We ran optB88-vdW on calcium hexaboride (space group Pm$\bar{3}$m) and found that its volume is 10.1 Å³ per atom. As measured, it has a volume of 10.21 Å³/atom (diffraction).